Relaxed structures from a DFT study of interstitial Co in MoTe2 (P63/mmc)

They can include metastable forms and reference structures, such as a clean host or a free molecule. Learned potentials proposed many of the starting structures, and made any amorphous part.

A periodic cell (CoMo38Te76, atomic moments summing to 0.9 μB), relaxed in r2SCAN+rVV10 with forces of up to 0.10 eV/Å left:
115
Lattice="-12.3977 -9.2029 0 -14.1688 6.1353 0 -7.0844 0 -14.1809" pbc="T T T"
Te -19.478 -4.989 -12.495
Te -10.746 -2.113 -12.512
Te -17.585 4.032 -12.504
Te -17.647 -8.152 -12.447
Te -26.522 -5.116 -12.405
Te -23.005 -5.089 -12.422
Te -15.945 -5.091 -12.418
Te -28.321 -2.061 -12.414
Te -24.79 -2.041 -12.424
Te -21.26 -2.011 -12.4
Te -17.705 -2.024 -12.412
Te -14.189 -2.046 -12.415
Te -26.586 1 -12.403
Te -23.045 1.028 -12.42
Te -19.46 1.029 -12.419
Te -15.923 1.014 -12.413
Te -12.401 1.009 -12.416
Te -8.908 1.044 -12.44
Te -21.253 4.044 -12.442
Co -7.076 0.007 -11.013
Mo -9.115 -1.161 -10.651
Mo -15.896 -7.127 -10.623
Mo -19.471 -6.873 -10.624
Mo -28.317 -4.122 -10.618
Mo -24.756 -4.072 -10.614
Mo -21.227 -4.07 -10.614
Mo -17.729 -4.069 -10.613
Mo -14.184 -4.084 -10.615
Mo -12.399 -1.056 -10.62
Mo -26.558 -1.05 -10.614
Mo -23.047 -1.001 -10.615
Mo -19.466 -1 -10.614
Mo -15.937 -1.017 -10.613
Mo -21.249 2.004 -10.629
Mo -14.154 2.034 -10.616
Mo -24.822 2.061 -10.62
Mo -17.682 2.063 -10.617
Mo -10.659 2.082 -10.625
Mo -19.215 4.988 -10.642
Te -17.709 -8.179 -8.91
Te -8.841 1.016 -8.924
Te -21.249 4.125 -8.94
Te -23.001 -5.105 -8.812
Te -15.945 -5.107 -8.815
Te -12.411 -5.132 -8.83
Te -28.335 -2.056 -8.821
Te -24.788 -2.042 -8.804
Te -21.26 -2.012 -8.83
Te -17.705 -2.024 -8.814
Te -14.18 -2.046 -8.815
Te -23.031 1.043 -8.821
Te -19.473 1.042 -8.818
Te -15.924 1.02 -8.818
Te -12.385 1.012 -8.822
Te -14.128 4.088 -8.828
Te -19.479 -5.005 -8.727
Te -10.71 -2.091 -8.737
Te -17.614 4.049 -8.735
Te -19.482 -7.157 -5.347
Te -15.938 -7.158 -5.342
Te -12.398 -7.159 -5.333
Te -24.795 -4.09 -5.333
Te -21.257 -4.086 -5.335
Te -17.706 -4.085 -5.335
Te -14.167 -4.089 -5.336
Te -10.628 -4.095 -5.336
Te -23.026 -1.023 -5.336
Te -19.482 -1.022 -5.339
Te -15.939 -1.021 -5.335
Te -12.402 -1.021 -5.336
Te -8.855 -1.023 -5.347
Te -5.313 -1.023 -5.345
Te -21.254 2.047 -5.345
Te -17.71 2.041 -5.334
Te -14.168 2.048 -5.336
Te -10.625 2.045 -5.343
Te -15.935 5.114 -5.331
Mo -14.171 -8.179 -3.537
Mo -23.024 -5.115 -3.539
Mo -19.481 -5.113 -3.547
Mo -15.939 -5.113 -3.541
Mo -12.399 -5.113 -3.537
Mo -8.854 -5.112 -3.542
Mo -24.795 -2.045 -3.537
Mo -21.253 -2.042 -3.54
Mo -17.712 -2.042 -3.538
Mo -14.171 -2.044 -3.538
Mo -10.627 -2.044 -3.547
Mo -7.086 -2.046 -3.547
Mo -19.486 1.022 -3.543
Mo -15.938 1.022 -3.539
Mo -12.397 1.023 -3.541
Mo -8.854 1.022 -3.547
Mo -5.314 1.025 -3.547
Mo -17.713 4.09 -3.543
Mo -14.168 4.089 -3.535
Te -8.854 -1.022 -1.751
Te -5.318 -1.019 -1.752
Te -15.945 -7.156 -1.744
Te -12.397 -7.159 -1.74
Te -24.793 -4.091 -1.74
Te -21.247 -4.089 -1.747
Te -17.711 -4.091 -1.745
Te -14.17 -4.089 -1.743
Te -10.622 -4.087 -1.747
Te -7.083 -4.088 -1.746
Te -23.023 -1.02 -1.742
Te -19.483 -1.02 -1.742
Te -15.94 -1.021 -1.74
Te -12.395 -1.023 -1.744
Te -17.712 2.043 -1.748
Te -14.166 2.044 -1.74
Te -10.622 2.04 -1.747
Te -7.083 2.045 -1.749
Te -15.943 5.112 -1.742

A periodic cell (CoMo18Te36, charge +1, atomic moments summing to 1.9 μB), relaxed in r2SCAN+rVV10 with forces of up to 0.14 eV/Å left:
55
Lattice="10.6266 0 0 5.3133 9.2029 0 0 0 14.1809" pbc="T T T"
Te 1.804 0.989 1.683
Te 5.352 0.999 1.722
Te 8.884 0.999 1.727
Te 7.117 4.043 1.737
Te 3.574 4.08 1.694
Te 10.674 4.08 1.688
Te 5.349 7.121 1.701
Te 8.885 7.121 1.703
Te 12.435 7.135 1.701
Mo 3.543 2.037 3.482
Mo 7.111 1.997 3.542
Mo 10.685 2.043 3.481
Mo 5.324 5.082 3.509
Mo 8.911 5.074 3.504
Mo 12.429 5.092 3.507
Mo 7.109 8.144 3.5
Mo 10.651 8.127 3.499
Mo 14.207 8.126 3.506
Te 5.22 0.945 5.275
Te 1.802 1 5.288
Te 9.013 0.957 5.273
Te 3.562 4.069 5.304
Te 7.123 4.122 5.295
Te 10.677 4.069 5.305
Te 5.352 7.122 5.308
Te 8.885 7.12 5.298
Te 12.43 7.134 5.305
Co 7.114 1.925 6.503
Te 3.566 2.021 8.821
Te 10.656 2.023 8.822
Te 5.339 5.101 8.816
Te 8.882 5.099 8.819
Te 12.424 5.096 8.841
Te 7.109 8.162 8.838
Te 10.648 8.165 8.821
Te 14.198 8.161 8.817
Te 7.114 2.033 8.954
Mo 1.799 1.026 10.621
Mo 5.301 0.986 10.638
Mo 8.931 0.981 10.638
Mo 3.591 4.065 10.618
Mo 7.112 4.133 10.636
Mo 10.64 4.068 10.62
Mo 5.324 7.134 10.618
Mo 8.901 7.134 10.618
Mo 12.427 7.167 10.619
Te 3.557 2.031 12.43
Te 7.111 2.03 12.4
Te 10.661 2.032 12.432
Te 5.328 5.104 12.428
Te 8.889 5.103 12.43
Te 12.424 5.097 12.395
Te 7.107 8.16 12.399
Te 10.648 8.154 12.428
Te 14.196 8.151 12.43

A periodic cell (CoMo38Te76, charge +1, atomic moments summing to 1.9 μB), relaxed in r2SCAN+rVV10:
115
Lattice="-12.3977 -9.2029 0 -14.1688 6.1353 0 -7.0844 0 -14.1809" pbc="T T T"
Te -17.721 -8.181 -12.461
Te -23.021 -5.126 -12.454
Te -19.481 -5.112 -12.452
Te -15.94 -5.103 -12.457
Te -21.236 -2.047 -12.462
Te -17.699 -2.046 -12.453
Te -23.012 1.03 -12.459
Te -19.476 1.02 -12.455
Te -8.856 1.016 -12.461
Te -17.705 4.08 -12.454
Te -26.562 -5.124 -12.448
Te -14.163 -2.053 -12.444
Te -10.619 -2.054 -12.444
Te -28.331 -2.048 -12.411
Te -24.792 -2.047 -12.411
Te -26.561 1.003 -12.402
Te -15.931 1.019 -12.45
Te -12.398 1.009 -12.443
Te -21.244 4.088 -12.45
Mo -19.493 -7.161 -10.661
Mo -15.978 -7.135 -10.66
Mo -21.256 -4.091 -10.657
Mo -17.707 -4.089 -10.653
Mo -22.977 -0.999 -10.66
Mo -19.468 -1.026 -10.66
Mo -15.935 -1.022 -10.653
Mo -8.846 -1.02 -10.656
Mo -21.246 2.041 -10.652
Mo -17.709 2.036 -10.656
Mo -10.619 2.029 -10.656
Mo -19.473 5.113 -10.656
Mo -28.338 -4.129 -10.643
Mo -24.786 -4.129 -10.643
Mo -14.193 -4.09 -10.637
Mo -26.563 -1.04 -10.6
Mo -12.393 -1.036 -10.645
Mo -24.758 2.043 -10.638
Mo -14.166 2.04 -10.645
Te -17.742 -8.18 -8.858
Te -23.002 -5.146 -8.852
Te -19.484 -5.115 -8.862
Te -28.465 -2.097 -8.868
Te -24.662 -2.096 -8.871
Te -21.216 -2.049 -8.858
Te -17.704 -2.044 -8.858
Te -10.605 -2.033 -8.851
Te -19.473 1.013 -8.858
Te -15.94 1.018 -8.853
Te -12.391 1.012 -8.852
Te -8.852 1.017 -8.854
Te -21.243 4.091 -8.858
Te -17.726 4.061 -8.851
Te -15.96 -5.109 -8.842
Te -12.391 -5.047 -8.85
Te -14.176 -2.033 -8.847
Te -22.994 1.025 -8.841
Te -14.164 4.073 -8.839
Co -26.563 -1.113 -7.647
Te -19.483 -7.157 -5.334
Te -15.944 -7.158 -5.323
Te -24.791 -4.086 -5.327
Te -21.252 -4.087 -5.329
Te -17.707 -4.091 -5.328
Te -14.17 -4.079 -5.324
Te -10.626 -4.082 -5.323
Te -23.021 -1.025 -5.323
Te -19.481 -1.024 -5.333
Te -15.94 -1.016 -5.332
Te -12.396 -1.02 -5.329
Te -8.854 -1.02 -5.332
Te -5.315 -1.022 -5.331
Te -21.26 2.042 -5.328
Te -17.716 2.047 -5.334
Te -10.625 2.046 -5.333
Te -14.171 2.055 -5.33
Te -15.946 5.116 -5.327
Te -12.397 -7.149 -5.208
Mo -14.207 -8.198 -3.508
Mo -23.025 -5.114 -3.534
Mo -19.481 -5.113 -3.536
Mo -15.935 -5.112 -3.527
Mo -12.399 -5.063 -3.508
Mo -8.861 -5.116 -3.525
Mo -24.757 -2.063 -3.506
Mo -21.25 -2.041 -3.53
Mo -17.709 -2.042 -3.536
Mo -14.173 -2.038 -3.531
Mo -10.621 -2.041 -3.532
Mo -7.085 -2.044 -3.536
Mo -19.483 1.02 -3.537
Mo -15.944 1.028 -3.537
Mo -12.397 1.027 -3.538
Mo -8.855 1.025 -3.537
Mo -5.317 1.026 -3.532
Mo -17.711 4.089 -3.534
Mo -14.169 4.101 -3.531
Te -15.959 -7.152 -1.72
Te -12.398 -7.153 -1.74
Te -24.79 -4.106 -1.721
Te -21.251 -4.092 -1.739
Te -17.714 -4.087 -1.738
Te -14.182 -4.071 -1.72
Te -10.616 -4.073 -1.72
Te -7.082 -4.09 -1.739
Te -23.006 -1.02 -1.715
Te -19.477 -1.022 -1.737
Te -15.944 -1.013 -1.738
Te -12.397 -1.015 -1.74
Te -8.851 -1.017 -1.739
Te -5.316 -1.023 -1.739
Te -17.717 2.044 -1.739
Te -14.17 2.047 -1.743
Te -10.626 2.043 -1.74
Te -7.088 2.046 -1.738
Te -15.947 5.098 -1.721

A periodic cell (CoMo18Te36, charge +2, net moment 1 μB), relaxed in HSE06 with forces of up to 0.23 eV/Å left:
55
Lattice="10.6266 0 0 5.3133 9.2029 0 0 0 14.1809" pbc="T T T"
Te 10.632 4.205 1.668
Te 8.962 7.095 1.666
Te 12.344 7.118 1.667
Te 1.787 1.025 1.778
Te 5.317 1.015 1.797
Te 8.841 1.051 1.81
Te 3.538 4.096 1.783
Te 7.098 4.102 1.757
Te 5.332 7.134 1.805
Co 0.015 0.008 3.405
Mo 10.607 2.374 3.547
Mo 7.369 8.005 3.534
Mo 3.542 2.054 3.551
Mo 7.065 2.085 3.558
Mo 5.327 5.071 3.555
Mo 8.863 5.112 3.558
Mo 12.378 5.146 3.558
Mo 13.893 8.039 3.564
Mo 10.647 8.122 3.554
Te 1.738 1.005 5.253
Te 5.311 1.021 5.313
Te 8.86 1.038 5.266
Te 3.543 4.09 5.327
Te 5.326 7.168 5.256
Te 7.093 4.102 5.359
Te 10.628 4.194 5.436
Te 8.941 7.104 5.431
Te 12.334 7.117 5.451
Te 3.534 2.038 8.833
Te 7.085 2.041 8.835
Te 10.626 2.042 8.836
Te 5.312 5.113 8.833
Te 8.851 5.111 8.842
Te 12.4 5.11 8.841
Te 7.084 8.182 8.836
Te 10.624 8.184 8.84
Te 14.168 8.181 8.835
Mo 1.775 1.027 10.605
Mo 5.314 1.029 10.602
Mo 8.858 1.027 10.602
Mo 3.548 4.09 10.598
Mo 7.085 4.093 10.6
Mo 10.631 4.089 10.6
Mo 5.318 7.161 10.6
Mo 8.857 7.165 10.602
Mo 12.405 7.165 10.6
Te 3.54 2.045 12.373
Te 7.081 2.045 12.372
Te 10.623 2.045 12.373
Te 5.311 5.112 12.37
Te 8.852 5.109 12.365
Te 12.4 5.111 12.364
Te 7.081 8.179 12.371
Te 10.627 8.184 12.368
Te 14.169 8.181 12.37

A periodic cell (CoMo18Te36, net moment 1 μB), relaxed in HSE06:
55
Lattice="10.6266 0 0 5.3133 9.2029 0 0 0 14.1809" pbc="T T T"
Te 10.633 4.178 1.704
Te 8.956 7.103 1.691
Te 12.309 7.1 1.673
Te 1.851 1.04 1.75
Te 5.319 1.02 1.801
Te 8.779 1.044 1.781
Te 3.54 4.101 1.789
Te 7.112 4.111 1.777
Te 5.316 7.093 1.761
Co 0.005 0.001 3.165
Mo 7.334 8.048 3.528
Mo 13.908 8.043 3.524
Mo 3.555 2.066 3.552
Mo 7.057 2.095 3.558
Mo 10.623 2.305 3.558
Mo 5.33 5.073 3.55
Mo 8.895 5.133 3.557
Mo 12.359 5.141 3.553
Mo 10.636 8.118 3.551
Te 1.766 1.013 5.25
Te 8.858 1.019 5.241
Te 5.319 7.189 5.22
Te 5.316 1.025 5.315
Te 3.547 4.099 5.32
Te 7.102 4.111 5.339
Te 10.634 4.175 5.414
Te 8.929 7.124 5.409
Te 12.34 7.123 5.424
Te 3.54 2.043 8.845
Te 7.084 2.043 8.846
Te 10.625 2.043 8.849
Te 5.311 5.114 8.847
Te 7.082 8.181 8.849
Te 8.851 5.111 8.853
Te 12.4 5.111 8.852
Te 10.626 8.184 8.853
Te 14.17 8.182 8.85
Mo 1.776 1.027 10.62
Mo 5.315 1.031 10.619
Mo 8.857 1.027 10.622
Mo 3.548 4.09 10.618
Mo 7.084 4.091 10.618
Mo 10.63 4.092 10.619
Mo 5.317 7.161 10.621
Mo 8.857 7.163 10.62
Mo 12.403 7.162 10.62
Te 3.542 2.045 12.392
Te 7.081 2.045 12.391
Te 10.626 2.044 12.39
Te 5.311 5.111 12.39
Te 8.852 5.11 12.385
Te 12.399 5.109 12.386
Te 7.084 8.18 12.391
Te 10.626 8.183 12.387
Te 14.168 8.18 12.391

A periodic cell (CoMo18Te36, charge -1), relaxed in HSE06 with forces of up to 0.13 eV/Å left:
55
Lattice="10.6266 0 0 5.3133 9.2029 0 0 0 14.1809" pbc="T T T"
Te 1.831 1.057 1.741
Te 8.791 1.059 1.732
Te 10.636 4.186 1.715
Te 5.314 7.081 1.731
Te 8.943 7.119 1.713
Te 12.328 7.12 1.711
Te 5.319 1.018 1.801
Te 3.536 4.101 1.804
Te 7.121 4.112 1.806
Co 15.935 9.198 3.01
Mo 10.617 2.281 3.537
Mo 7.287 8.048 3.538
Mo 13.958 8.054 3.548
Mo 3.56 2.055 3.555
Mo 7.066 2.066 3.559
Mo 5.322 5.082 3.561
Mo 8.918 5.148 3.565
Mo 12.356 5.136 3.563
Mo 10.626 8.137 3.561
Te 1.745 1.006 5.23
Te 8.876 1.009 5.239
Te 5.314 7.179 5.24
Te 5.318 1.027 5.324
Te 3.545 4.093 5.324
Te 7.109 4.104 5.32
Te 10.636 4.153 5.413
Te 8.916 7.134 5.414
Te 12.344 7.128 5.423
Te 3.539 2.043 8.845
Te 7.085 2.044 8.846
Te 5.312 5.113 8.846
Te 10.625 2.043 8.851
Te 8.853 5.112 8.853
Te 12.398 5.112 8.852
Te 7.082 8.18 8.851
Te 10.626 8.182 8.854
Te 14.17 8.181 8.852
Mo 1.775 1.026 10.624
Mo 5.316 1.03 10.621
Mo 8.857 1.028 10.625
Mo 3.547 4.091 10.62
Mo 7.085 4.091 10.62
Mo 10.631 4.093 10.622
Mo 5.318 7.16 10.624
Mo 8.858 7.163 10.623
Mo 12.403 7.162 10.623
Te 3.543 2.046 12.395
Te 7.08 2.047 12.396
Te 10.626 2.045 12.395
Te 5.312 5.108 12.394
Te 8.852 5.11 12.391
Te 12.4 5.11 12.392
Te 7.084 8.18 12.396
Te 10.627 8.182 12.393
Te 14.169 8.18 12.395

A periodic cell (CoMo18Te36, charge +3), relaxed in HSE06 with forces of up to 0.15 eV/Å left:
55
Lattice="10.6266 0 0 5.3133 9.2029 0 0 0 14.1809" pbc="T T T"
Co 15.889 9.177 -0.001
Te 1.742 1.01 1.718
Te 5.309 1.025 1.692
Te 8.895 1.004 1.738
Te 3.535 4.089 1.688
Te 7.096 4.101 1.694
Te 10.64 4.097 1.708
Te 5.314 7.206 1.74
Te 8.866 7.175 1.708
Te 12.414 7.171 1.711
Mo 3.526 2.04 3.45
Mo 7.072 2.046 3.436
Mo 5.302 5.1 3.435
Mo 10.616 2.064 3.488
Mo 8.862 5.121 3.453
Mo 12.405 5.117 3.461
Mo 7.097 8.165 3.489
Mo 10.633 8.187 3.461
Mo 14.161 8.18 3.497
Te 5.312 1.042 5.228
Te 3.553 4.084 5.23
Te 7.081 4.093 5.217
Te 1.772 1.029 5.252
Te 8.836 1.044 5.255
Te 10.63 4.115 5.253
Te 5.316 7.136 5.252
Te 8.877 7.157 5.256
Te 12.393 7.159 5.258
Te 3.556 2.045 8.92
Te 7.067 2.047 8.918
Te 10.632 2.062 8.924
Te 5.311 5.089 8.92
Te 8.868 5.117 8.95
Te 12.384 5.114 8.944
Te 7.103 8.17 8.922
Te 10.626 8.16 8.945
Te 14.149 8.164 8.924
Mo 1.791 1.029 10.686
Mo 5.319 1.009 10.714
Mo 8.848 1.034 10.677
Mo 3.534 4.096 10.715
Mo 7.092 4.091 10.715
Mo 10.631 4.094 10.738
Mo 5.322 7.144 10.678
Mo 8.858 7.16 10.737
Mo 12.393 7.153 10.742
Te 14.211 8.203 12.416
Te 3.538 2.037 12.462
Te 7.084 2.04 12.463
Te 10.619 1.996 12.45
Te 5.311 5.109 12.461
Te 8.844 5.105 12.485
Te 12.397 5.105 12.487
Te 7.042 8.192 12.456
Te 10.624 8.178 12.486

A periodic cell (CoMo18Te36, charge +3, net moment 2 μB), relaxed in HSE06:
55
Lattice="10.6266 0 0 5.3133 9.2029 0 0 0 14.1809" pbc="T T T"
Te 5.314 1.024 1.832
Te 3.539 4.096 1.831
Te 7.09 4.098 1.827
Te 10.627 4.098 1.847
Te 8.858 7.161 1.848
Te 12.399 7.163 1.847
Te 1.751 1.015 1.883
Te 8.875 1.019 1.875
Te 5.316 7.183 1.875
Mo 3.55 2.052 3.604
Mo 7.069 2.051 3.604
Mo 10.621 2.063 3.645
Mo 5.309 5.101 3.603
Mo 8.848 5.11 3.622
Mo 12.4 5.113 3.622
Mo 7.094 8.17 3.646
Mo 10.626 8.186 3.622
Mo 14.155 8.175 3.642
Te 1.787 1.036 5.389
Te 5.316 1.038 5.378
Te 8.843 1.036 5.39
Te 3.553 4.091 5.377
Te 7.077 4.09 5.378
Te 10.629 4.108 5.395
Te 5.314 7.146 5.39
Te 8.869 7.157 5.394
Te 12.393 7.16 5.394
Te 3.545 2.043 8.78
Te 7.07 2.046 8.78
Te 10.623 2.056 8.784
Te 5.31 5.094 8.78
Te 8.862 5.112 8.797
Te 12.386 5.111 8.796
Te 7.095 8.166 8.785
Te 10.623 8.165 8.795
Te 14.153 8.167 8.786
Mo 1.784 1.028 10.531
Mo 8.844 1.031 10.53
Mo 5.316 7.14 10.53
Mo 5.313 1.016 10.552
Mo 3.539 4.09 10.552
Mo 7.091 4.092 10.553
Mo 10.631 4.101 10.571
Mo 8.87 7.152 10.57
Mo 12.389 7.151 10.57
Te 3.539 2.039 12.327
Te 7.08 2.041 12.326
Te 10.622 2.019 12.298
Te 5.311 5.105 12.327
Te 8.849 5.105 12.347
Te 12.401 5.107 12.343
Te 7.063 8.184 12.298
Te 10.626 8.18 12.342
Te 14.187 8.187 12.293
Co 0.013 0.007 14.178

A periodic cell (CoMo18Te36, charge +1), relaxed in HSE06 with forces of up to 0.16 eV/Å left:
55
Lattice="10.6266 0 0 5.3133 9.2029 0 0 0 14.1809" pbc="T T T"
Te 10.618 4.197 1.678
Te 8.938 7.097 1.673
Te 12.328 7.113 1.667
Te 1.784 1.03 1.778
Te 5.32 1.011 1.803
Te 8.847 1.032 1.791
Te 3.536 4.101 1.791
Te 7.097 4.098 1.755
Te 5.317 7.146 1.795
Co 0.024 0.018 3.298
Mo 7.364 8.033 3.545
Mo 13.909 8.033 3.537
Mo 3.55 2.058 3.554
Mo 7.073 2.089 3.554
Mo 10.636 2.361 3.552
Mo 5.338 5.072 3.554
Mo 8.845 5.109 3.561
Mo 12.364 5.147 3.555
Mo 10.639 8.111 3.551
Te 1.744 1.009 5.24
Te 8.892 1.017 5.231
Te 5.326 7.193 5.225
Te 5.322 1.014 5.305
Te 3.543 4.1 5.32
Te 7.089 4.094 5.363
Te 10.623 4.188 5.434
Te 8.931 7.106 5.434
Te 12.343 7.122 5.434
Te 3.537 2.041 8.84
Te 7.085 2.041 8.841
Te 10.625 2.043 8.843
Te 5.311 5.114 8.841
Te 8.85 5.111 8.848
Te 12.4 5.11 8.847
Te 7.082 8.181 8.841
Te 10.625 8.185 8.847
Te 14.168 8.181 8.842
Mo 1.775 1.027 10.613
Mo 5.314 1.03 10.611
Mo 8.858 1.026 10.613
Mo 3.548 4.089 10.61
Mo 7.083 4.091 10.611
Mo 10.63 4.091 10.61
Mo 5.317 7.162 10.611
Mo 8.857 7.164 10.611
Mo 12.403 7.163 10.611
Te 3.541 2.044 12.383
Te 7.081 2.044 12.382
Te 10.625 2.044 12.381
Te 5.311 5.111 12.38
Te 8.851 5.109 12.374
Te 12.4 5.109 12.375
Te 7.083 8.179 12.38
Te 10.626 8.183 12.377
Te 14.169 8.179 12.38

A periodic cell (CoMo18Te36, charge +1, net moment 2 μB), relaxed in HSE06 with forces of up to 0.27 eV/Å left:
55
Lattice="10.6266 0 0 5.3133 9.2029 0 0 0 14.1809" pbc="T T T"
Te 10.636 4.191 1.677
Te 8.949 7.115 1.671
Te 12.31 7.109 1.66
Te 1.815 1.047 1.774
Te 5.317 1.026 1.777
Te 8.801 1.048 1.772
Te 3.541 4.095 1.775
Te 7.119 4.109 1.763
Te 5.309 7.094 1.772
Co 15.931 9.193 3.344
Mo 3.56 2.059 3.544
Mo 7.063 2.083 3.543
Mo 10.623 2.329 3.542
Mo 5.332 5.068 3.542
Mo 8.914 5.146 3.545
Mo 12.354 5.14 3.542
Mo 7.336 8.03 3.537
Mo 13.9 8.024 3.529
Mo 10.628 8.13 3.541
Te 1.779 1.025 5.265
Te 5.319 1.027 5.311
Te 8.847 1.026 5.257
Te 3.544 4.095 5.314
Te 7.116 4.108 5.328
Te 5.313 7.148 5.252
Te 10.638 4.186 5.412
Te 8.944 7.121 5.413
Te 12.323 7.116 5.42
Te 3.539 2.043 8.844
Te 7.084 2.044 8.845
Te 10.625 2.044 8.848
Te 5.312 5.113 8.844
Te 7.083 8.18 8.848
Te 14.169 8.181 8.849
Te 8.852 5.112 8.852
Te 12.4 5.112 8.851
Te 10.626 8.183 8.852
Mo 1.775 1.026 10.618
Mo 5.315 1.031 10.616
Mo 8.858 1.027 10.619
Mo 3.548 4.09 10.615
Mo 7.085 4.092 10.616
Mo 10.63 4.092 10.616
Mo 5.317 7.16 10.618
Mo 8.858 7.163 10.618
Mo 12.403 7.163 10.618
Te 3.541 2.045 12.388
Te 7.081 2.045 12.388
Te 10.626 2.046 12.387
Te 5.312 5.111 12.387
Te 8.853 5.11 12.382
Te 12.4 5.11 12.382
Te 7.083 8.18 12.388
Te 10.627 8.184 12.383
Te 14.169 8.18 12.388

A periodic cell (CoMo18Te36, charge -1, net moment 2 μB), relaxed in HSE06 with forces of up to 0.22 eV/Å left:
55
Lattice="10.6266 0 0 5.3133 9.2029 0 0 0 14.1809" pbc="T T T"
Te 10.636 4.181 1.674
Te 8.957 7.109 1.677
Te 12.296 7.1 1.665
Te 1.843 1.042 1.752
Te 5.323 1.026 1.805
Te 8.792 1.039 1.8
Te 3.532 4.11 1.803
Te 7.137 4.124 1.789
Te 5.311 7.101 1.787
Co 0.011 0.004 3.162
Mo 3.551 2.061 3.549
Mo 10.606 2.34 3.549
Mo 12.314 5.15 3.549
Mo 7.344 8.007 3.537
Mo 13.889 8.014 3.527
Mo 10.625 8.112 3.547
Mo 7.063 2.095 3.557
Mo 5.336 5.064 3.553
Mo 8.957 5.157 3.555
Te 1.746 1.003 5.223
Te 8.865 1.012 5.227
Te 5.317 7.179 5.221
Te 5.316 1.028 5.306
Te 3.534 4.104 5.305
Te 7.131 4.123 5.328
Te 10.638 4.168 5.434
Te 8.939 7.124 5.42
Te 12.321 7.117 5.426
Te 3.54 2.043 8.843
Te 7.083 2.043 8.843
Te 10.625 2.042 8.848
Te 5.311 5.113 8.843
Te 7.082 8.181 8.849
Te 8.851 5.112 8.855
Te 12.4 5.112 8.851
Te 10.626 8.184 8.852
Te 14.17 8.182 8.852
Mo 1.774 1.026 10.622
Mo 5.316 1.03 10.619
Mo 8.856 1.03 10.623
Mo 3.549 4.091 10.619
Mo 7.081 4.09 10.619
Mo 10.632 4.09 10.62
Mo 5.319 7.158 10.622
Mo 8.858 7.165 10.622
Mo 12.401 7.162 10.621
Te 3.542 2.045 12.394
Te 7.08 2.046 12.396
Te 10.626 2.044 12.395
Te 5.311 5.11 12.395
Te 8.851 5.109 12.386
Te 12.4 5.109 12.389
Te 7.083 8.18 12.395
Te 10.627 8.184 12.391
Te 14.169 8.18 12.392

A periodic cell (CoMo18Te36, charge +2, net moment 1 μB), relaxed in DD-RSH-CAM with forces of up to 0.16 eV/Å left:
55
Lattice="10.6266 0 0 5.3133 9.2029 0 0 0 14.1809" pbc="T T T"
Te 10.633 4.204 1.658
Te 8.954 7.104 1.654
Te 12.322 7.113 1.662
Te 1.819 1.05 1.777
Te 5.315 1.02 1.786
Te 8.798 1.059 1.779
Te 3.539 4.096 1.778
Te 7.111 4.105 1.754
Te 5.313 7.086 1.783
Co 0.004 0 3.419
Mo 10.626 2.388 3.547
Mo 7.381 8.006 3.546
Mo 3.555 2.059 3.554
Mo 7.061 2.088 3.553
Mo 5.334 5.06 3.554
Mo 8.886 5.132 3.554
Mo 12.358 5.141 3.555
Mo 13.889 8.02 3.553
Mo 10.629 8.122 3.552
Te 1.777 1.028 5.279
Te 5.317 1.025 5.321
Te 8.837 1.042 5.28
Te 3.543 4.093 5.331
Te 5.319 7.129 5.277
Te 7.11 4.103 5.355
Te 10.631 4.197 5.441
Te 8.945 7.11 5.443
Te 12.323 7.116 5.444
Te 3.537 2.038 8.827
Te 7.085 2.042 8.83
Te 10.626 2.041 8.83
Te 5.312 5.112 8.827
Te 8.851 5.111 8.84
Te 12.4 5.111 8.837
Te 7.083 8.182 8.83
Te 10.624 8.183 8.836
Te 14.168 8.181 8.832
Mo 1.775 1.028 10.604
Mo 5.315 1.028 10.602
Mo 8.857 1.028 10.604
Mo 3.547 4.09 10.598
Mo 7.085 4.093 10.601
Mo 10.631 4.088 10.6
Mo 5.318 7.159 10.6
Mo 8.856 7.165 10.603
Mo 12.405 7.165 10.6
Te 3.54 2.046 12.38
Te 7.081 2.046 12.379
Te 10.625 2.046 12.382
Te 5.311 5.112 12.378
Te 8.853 5.109 12.37
Te 12.4 5.111 12.371
Te 7.081 8.18 12.379
Te 10.627 8.184 12.374
Te 14.169 8.18 12.377

A periodic cell (CoMo18Te36, net moment 1 μB), relaxed in DD-RSH-CAM:
55
Lattice="10.6266 0 0 5.3133 9.2029 0 0 0 14.1809" pbc="T T T"
Te 12.303 7.102 1.648
Te 1.882 1.084 1.727
Te 10.632 4.195 1.679
Te 5.304 7.041 1.749
Te 8.949 7.109 1.672
Te 5.322 1.017 1.796
Te 8.751 1.073 1.75
Te 3.539 4.103 1.793
Te 7.115 4.109 1.775
Co 0.002 0 3.159
Mo 10.623 2.356 3.547
Mo 7.357 8.018 3.544
Mo 13.874 8.01 3.523
Mo 3.572 2.067 3.556
Mo 7.055 2.094 3.561
Mo 5.337 5.058 3.561
Mo 8.906 5.143 3.556
Mo 12.347 5.151 3.552
Mo 10.634 8.111 3.55
Te 1.774 1.024 5.25
Te 8.861 1.023 5.241
Te 5.316 7.164 5.236
Te 5.32 1.015 5.324
Te 3.538 4.102 5.329
Te 7.115 4.109 5.351
Te 10.633 4.181 5.427
Te 8.935 7.119 5.429
Te 12.333 7.12 5.441
Te 3.539 2.043 8.839
Te 7.085 2.043 8.841
Te 10.625 2.042 8.845
Te 5.311 5.114 8.84
Te 12.399 5.112 8.85
Te 7.082 8.181 8.845
Te 14.17 8.182 8.847
Te 8.852 5.112 8.851
Te 10.626 8.183 8.852
Mo 1.776 1.027 10.622
Mo 5.315 1.031 10.618
Mo 8.857 1.028 10.624
Mo 3.549 4.09 10.618
Mo 7.083 4.091 10.618
Mo 10.63 4.091 10.62
Mo 5.317 7.16 10.622
Mo 8.856 7.163 10.622
Mo 12.404 7.162 10.622
Te 3.543 2.046 12.397
Te 7.08 2.046 12.397
Te 10.626 2.044 12.398
Te 5.311 5.109 12.395
Te 8.851 5.109 12.39
Te 12.4 5.108 12.39
Te 7.082 8.18 12.398
Te 10.626 8.184 12.392
Te 14.169 8.18 12.399
